We ran DFT-LDA on Ti2N2O (space group Cmc2_1) (remark: without LO-TO splitting) and found that its highest Γ-point phonon frequency is 900 cm⁻¹.
We ran SevenNet-0+D3(BJ) (machine-learned potential) on GaAlAs2 (space group P3m1) (-2% biaxial strain in the (0001) plane) (remark: without LO-TO splitting) and found that its highest Γ-point phonon frequency is 313 cm⁻¹.
We ran AM05 on SnGeSi6 (space group R3m) (+3.6% biaxial strain in the (0001) plane) (remark: without LO-TO splitting) and found that its highest Γ-point phonon frequency is 468 cm⁻¹.
In experiments on unstrained TiO2 (rutile, P42/mnm), the highest zone-centre phonon is 826 cm⁻¹ (Raman). When TiO2 (titania) (space group P2_1/c) (on the lattice of HfO2) is calculated with MACE-MPA-0 (machine-learned potential) (remark: doubtful: a control may not isolate what it is meant to, or may not be quite as described; without LO-TO splitting), the highest Γ-point phonon frequency is 744 cm⁻¹.